Compound; Symmetry; System; Theory; Remark; Result; measured
LiAgIn₂Se₂S₂; C2; -; HSE12s; -; "longitudinal sound velocity v_l (polycrystalline) 3.765 km/s; v_t (polycrystal) 1.910 km/s; Debye temperature derived from elastic moduli 216.8 K"; -
GdCuO2; P63/mmc; -2% biaxial strain in the (0001) plane; LDA+U; -; largest on-site spin moment 6.852 Bohr magnetons; -
V₄MoAl; P4/mmm; at 2 GPa; HISS; -; lowest zone-center optical phonon frequency (negative if imaginary) 62.05 cm-1; -
Li₂TaBiO₆; R3; +1% biaxial strain in the (0001) plane; MS1; -; mean atomic volume 11.2 Å^3/atom; -
Cd₃In₃P₃Se₂S; Cm; at 1 GPa; HSE06; -; computed minimum vertical band gap 1.495 eV; -
Zr3PtRh2Zn3; P-62m; on the lattice of Zr3PtNi2Zn3; HSE06; -; D(E) averaged from about 0.2 eV below to about 0.2 eV above E_F 0.536 states/eV per atom; -
SrLaGa4; I-4m2; -; PET-MAD-S 1.6 (machine-learned potential); -; lowest zone-center optical phonon frequency (negative if imaginary) 33.83 cm-1; -
ordered In₀.₅Al₀.₅P₀.₇₅Sb₀.₂₅; R3m; -; PET-OMat-S (machine-learned potential); -; lowest zone-center optical phonon frequency (negative if imaginary) 41.30 cm-1; -
SrYGa; I4/mmm; -; PET-OMAD-S (machine-learned potential); -; "C44 14.34 GPa; VRH Poisson's ratio 0.279; longitudinal sound velocity v_l (polycrystalline) 3.577 km/s; v_t (polycrystal) 1.982 km/s; Debye temperature derived from elastic moduli 209.2 K"; -
GaAl₅N₅P; P3m1; +2% biaxial strain in the (0001) plane; MACE-MPA-0 (machine-learned potential); -; mean atomic volume 12.3 Å^3/atom; -
hafnon (hafnium orthosilicate); -; +2% biaxial strain in the (100) plane, other dimensions held; LDA; -; "elastic strain energy 15.86 meV per atom; half-trace of the in-plane stress tensor (compression negative) 11.78 GPa"; -
ordered AlTe₀.₂₅Se₀.₂₅S₀.₅; R3m; -; rev-vdW-DF2; -; lowest zone-center optical phonon frequency (negative if imaginary) 20.68 cm-1; -
BiSbTe3; P2/m; at 1.5 GPa; r²SCAN+D3(BJ); -; "unit-cell edge length a 7.457 Å; cell parameter along the b axis 4.292 Å; c lattice constant 10.45 Å; crystallographic density D_x 7.299 g/cm^3; ⟨d_NN⟩ 3.029 Å; shortest center-to-vertex distance in the Te coordination polyhedron 2.976 Å"; -
Mn₂InGa₂; Cmmm; -; r²SCAN; not the ground state; net magnetization 1.47 μB/atom; -
Pb₃SnO₆; R3̄; -; AM05; -; mean atomic volume 15.0 Å^3/atom; -
Sr2FeO2F2; I4/mmm; -3.6% uniaxial strain along [110]; PET-OMat-S (machine-learned potential); without LO-TO splitting; highest Γ-point phonon frequency 540 cm-1; -
B2Al2P3Sb; R3m; -; r²SCAN; -; formation energy -0.08 eV per atom; -
Ag₃TaSSe₃; R3m; -0.75% biaxial strain in the (0001) plane; rev-vdW-DF2; -; "elastic strain energy 0.248 meV per atom; half-trace of the in-plane stress tensor (compression negative) -0.180 GPa"; -
HfPtSi; F4̄3m; at 10 GPa; r²SCAN; -; mean atomic volume 17.7 Å^3/atom; HfPtSi (Pnma) at ambient pressure: volume 15.91 Å³/atom (diffraction)
ordered In₀.₂Ga₀.₂Al₀.₆As; Imm2; -; r²SCAN+SOC; -; CBM effective mass 0.11 m₀; -
SnGe₅P₆; Cm; at 6 GPa; SCAN+rVV10; -; computed band gap 0.00 eV; -
ordered NbMo₂.₅W₀.₅; I4/mmm; -; PET-MAD-S 1.6 (machine-learned potential); -; formation energy -0.07 eV per atom; -
MgCdS2; I-42d; -; optPBE-vdW; -; formation energy -1.19 eV per atom; -
alpha-carbon monoxide; -; -; vdW-DF3-opt2; -; mean atomic volume 20.1 Å^3/atom; -
Na₂LiN₉; C2/m; -; HSE06; doubtful: it includes the strain energy of another functional's geometry; enthalpy of mixing ΔH_mix from the C2/m end members LiN₃ and NaN₃ 7.558 meV per atom; -
VIrCo; P6₃/mmc; -; r²SCAN; -; mean atomic volume 12.3 Å^3/atom; -
Mg₄GeSe₃S₂; Cm; -; LAK; doubtful: it includes the strain energy of another functional's geometry; formation energy -1.13 eV per atom; -
ordered Cd₀.₅Hg₀.₅S; R3m; at 4.5 GPa; HSE06; -; lowest zone-center optical phonon frequency (negative if imaginary) 19.75 cm-1; -
Sr2Bi2O2Te3; C2/m; -; r²SCAN; -; "lowest zone-center optical phonon frequency (negative if imaginary) 44.74 cm-1; mean electronic dielectric constant ε_∞ 11.16; n_avg (long-wavelength limit, mean over directions) 3.341"; -
bismuthinite (bismuth(III) sulfide); Pnma; -0.8% uniaxial strain along [001]; HSE06+D3(BJ); -; computed band gap 1.83 eV; unstrained Bi2S3 (Pnma): band gap 1.3 eV (298 K)
In₇PAs₆; R3m; -2% uniaxial strain along [11-20]; r²SCAN; -; mean transverse strain ε_trans 0.542 %; -
YScCTe; P6̄m2; -; PBEsol; -; "lowest zone-center optical phonon frequency (negative if imaginary) 75.93 cm-1; ab-plane electron-phonon resistivity at 300 K 41.27 micro-ohm cm; λ_ep 0.329; 300 K electron mean free path 5.604 nm"; -